{"formula": "Mg2Pb2Se3Te (010)", "sg": "P1, no. 1", "case": "d_slab = 4.2 Å", "xc": "DFT-LDA", "E_vac − E_CBM [eV]": 3.34}
{"formula": "CaFeO2Cl", "sg": "C2/m, no. 12", "case": "Ag on the Ca site (Ag_Ca), substitution level 1/6", "xc": "PBEsol+DMFT", "remark": "not the ground state", "largest screened d-shell local moment in the paramagnetic phase [Bohr magnetons]": 4.680, "largest equal-time local magnetic moment of any d shell [Bohr magnetons]": 4.709}
{"formula": "Ca2LaCu", "sg": "P4mm, no. 99", "xc": "BEEF-vdW", "average DOS within approximately ±0.4 eV of the Fermi level [states/eV per atom]": 1.194}
{"formula": "Ir2CuZn5", "sg": "I4/mmm", "xc": "hybrid DFT (HSE06)", "remark": "doubtful", "average DOS within approximately ±0.4 eV of the Fermi level [states/eV per atom]": 0.263}
{"formula": "Ti3VMn4", "sg": "P4/mmm, no. 123", "case": "neutral vanadium antisite on the Ti site (site 1 of 2), supercell of 32 atoms", "xc": "TM", "remark": "doubtful: the average over energy may be far from the value at the Fermi level itself, and can even change the other way", "average DOS within approximately ±0.4 eV of the Fermi level [states/eV per atom]": 0.982}
{"formula": "Sc2Al3N5", "sg": "Imm2, no. 44", "case": "neutral vacancy on the Al sublattice (V_Al) (site 1 of 2), 50-atom supercell, referenced to the pure elements", "xc": "DFT (PBEsol)", "formation enthalpy [eV]": 9.20}
{"formula": "Ti2Cu3Al (010)", "sg": "Cmmm, no. 65", "case": "d_slab = 6.3 Å", "xc": "DFT (PBEsol)", "specific surface energy [J m⁻²]": 2.07}
{"formula": "NaScAs2O7", "sg": "C2", "case": "neutral O vacancy (site 2 of 4), 33-atom cell, from the pure elements", "xc": "DFT (r2SCAN)", "formation enthalpy [eV]": 2.56}
{"formula": "Hf2CN4 (11-20)", "sg": "P-3m1, no. 164", "case": "d_slab = 5.3 Å", "xc": "HISS+SOC", "E_vac − E_CBM [eV]": 2.78}
{"formula": "Ca7Pd2Au2 (010)", "sg": "Imm2, no. 44", "case": "d_slab = 7.6 Å", "xc": "DFT (r2SCAN)", "average nearest-neighbour interatomic distance [Å]": 2.885, "separation of the film's two opposite outermost atomic planes [Å]": 6.108, "minimum interatomic distance [Å]": 2.798}
{"formula": "Nb4N5", "sg": "I4/m", "xc": "DFT (PBEsol)", "average volume per atom [Å³/atom]": 11.0, "experimental value": "volume 11.28 Å³/atom (diffraction)"}
{"formula": "Na6FeS4", "sg": "P63mc, no. 186", "case": "Bi on the Fe site (Bi_Fe), substitution level 1/4", "xc": "SOGGA", "average DOS within approximately ±0.4 eV of the Fermi level [states/eV per atom]": 0.271, "spin polarization around the Fermi energy [%]": -85.92, "net spin magnetization integrated over the cell [Bohr magnetons]": 11.02, "maximum site-projected spin moment [Bohr magnetons]": 3.059}
{"formula": "CaPd2In7 (100)", "sg": "I4/mmm, no. 139", "case": "d_slab = 6.9 Å", "xc": "rev-vdW-DF2", "average DOS within approximately ±0.2 eV of the Fermi level [states/eV per atom]": 0.632}
{"formula": "YPdGe2 (001)", "sg": "Cmcm, no. 63", "case": "d_slab = 4.3 Å", "xc": "hybrid DFT (HSE06)", "computed energy band gap [eV]": 0.00}
{"formula": "PtPd4Ni4", "sg": "I4/mmm, no. 139", "xc": "OFR2", "average DOS within approximately ±0.2 eV of the Fermi level [states/eV per atom]": 1.371, "spin polarization around the Fermi energy [%]": -73.37, "maximum site-projected spin moment [Bohr magnetons]": 0.829}
{"formula": "CuAuBi2Te6", "sg": "Cm, no. 8", "xc": "PET-OMAD-S+D3(BJ) (machine-learned potential)", "average volume per atom [Å³/atom]": 31.1}
{"formula": "CdBiSb", "sg": "P3m1, no. 156", "xc": "DFT (PBEsol)", "frequency of the lowest Γ-point optical mode (negative values denote imaginary frequencies) [cm⁻¹]": 65.20}
{"formula": "Cr4AlTe8 (001)", "sg": "F-43m, no. 216", "case": "d_slab = 5.5 Å", "xc": "HISS", "total magnetic moment per atom [Bohr magnetons per atom]": 0.85}
{"formula": "CoNi4Al5", "sg": "C2/m, no. 12", "xc": "MEAM (force field)", "remark": "doubtful: it relaxed to a cell whose proportions differ from the given one's by over 8%", "isotropic shear modulus μ (Hill approximation) [GPa]": 50.10, "Young's modulus E in the Hill approximation [GPa]": 135.8, "isotropic Poisson ratio (VRH)": 0.356, "longitudinal sound speed in the polycrystalline material [km s⁻¹]": 6.146, "transverse elastic wave velocity in the polycrystal [km s⁻¹]": 2.909, "elastic Debye temperature θD [K]": 425.4}
{"formula": "BaPd2Au (10-10)", "sg": "R-3m, no. 166", "case": "d_slab = 4.0 Å", "xc": "r2SCAN+SOC", "specific surface energy [J m⁻²]": 1.03}
{"formula": "AlGaSb2O8", "sg": "Cm", "xc": "DFT (r2SCAN)", "electron effective mass m* [mₑ]": 0.31}
{"formula": "MgCd2ZnS4", "sg": "R3m", "case": "(11-20) surface, 6.0 Å film", "xc": "GAM", "ionisation energy [eV]": 6.06}
{"formula": "Sc6RuCo (100)", "sg": "I4/mmm, no. 139", "case": "d_slab = 11.1 Å", "xc": "DFT (PBEsol)", "average nearest-neighbour interatomic distance [Å]": 2.732, "separation of the film's two opposite outermost atomic planes [Å]": 8.926, "minimum interatomic distance [Å]": 2.478}
{"formula": "LaRhPdSbAs", "case": "slab model of the (100) surface, thickness ≈ 9 Å, indices referred to the ordered cell", "xc": "HSE03", "computed energy band gap [eV]": 0.00}
{"formula": "In2GaAlTe4", "sg": "I-42m, no. 121", "xc": "HISS", "computed energy band gap [eV]": 0.34}
{"formula": "Sr3NiAg (110)", "sg": "C2/m, no. 12", "case": "d_slab = 12.0 Å", "xc": "SCAN+rVV10", "work function [eV]": 2.69}
{"formula": "SnGe3O8", "sg": "C2/m, no. 12", "xc": "hybrid DFT (HSE06)", "computed maximum gap around the Fermi energy [eV]": 3.389, "computed ε(lowest unoccupied) − ε(highest occupied) [eV]": 3.389}
{"formula": "Cs3MnH5", "sg": "I4/mcm, no. 140", "case": "neutral Li interstitial defect (Li_i), 36-atom supercell, referenced to the pure elements", "xc": "DFT (r2SCAN)", "formation enthalpy [eV]": 0.71}
{"formula": "wurtzite BP (10-10)", "sg": "P63mc, no. 186", "case": "d_slab = 11.0 Å", "xc": "DFT (r2SCAN)", "ionisation energy [eV]": 5.17}
{"formula": "Ti5Ru4Zn (101)", "sg": "P4/mmm, no. 123", "case": "d_slab = 9.0 Å", "xc": "r2SCAN+rVV10", "work function [eV]": 3.76}
{"formula": "Zr5Sn3S", "sg": "P63/mcm, no. 193", "case": "neutral vacancy on the Zr sublattice (V_Zr) (17-fold site), supercell of 36 atoms", "xc": "DFT (PBEsol)", "average DOS within approximately ±0.4 eV of the Fermi level [states/eV per atom]": 0.509}
{"formula": "Ta4NbIr5", "sg": "P4/mmm, no. 123", "xc": "rev-vdW-DF2", "average DOS within approximately ±0.2 eV of the Fermi level [states/eV per atom]": 0.777}